Calculated properties

HSE06 predicts that Sr₃Fe₂MoO₉ (P3̄m1) has a computed energy gap of 2.96 eV. HSE06 gives Cs3Pb2MgF9 (P-3m1) a computed energy gap of 5.46 eV. HSE06 predicts that CoSe (P3̄m1) has a computed energy gap of 1.99 eV. HSE06 gives C₁₄H₁₄Br₂N₄Pb (P2/c) a computed energy gap of 2.93 eV. HSE06 predicts that PbGaCl₃ (C2/m) has a computed energy gap of 3.66 eV. HSE06 predicts that Gd(SeO₃)Cl (Pnma) has a computed energy gap of 6.02 eV. HSE06 gives HgSnBi₂ (Pmmn) a computed energy gap of 0.00 eV. HSE06 gives Rb8As2Te (Immm) a computed energy gap of 0.84 eV. HSE06 gives C₁₄H₁₀CdN₂O₅ (P2/c) a computed energy gap of 2.86 eV. r²SCAN+rVV10 gives CsKIn₂I₈ (R3̄) a computed energy gap of 2.91 eV. r2SCAN gives Sr₂IrAuC (P4/mmm) a computed energy gap of 0.00 eV. r2SCAN predicts that Y₆TcO₁₂ (R3̄) has a computed energy gap of 0.36 eV. HSE06 gives C24H12 (P21/c) a computed energy gap of 2.97 eV. Experimentally, C24H12 (P21/c) has an optical gap of 2.8 eV (film, 100 nm, electron energy-loss spectroscopy). r²SCAN+U predicts that LiSrLa7Co2O16 (P1) has a computed energy gap of 1.53 eV. HSE06 predicts that K3Sr2WO6 (P-1) has a computed energy gap of 1.50 eV. HSE06 gives ThOs₂Si₂ (I4/mmm) a computed energy gap of 0.00 eV.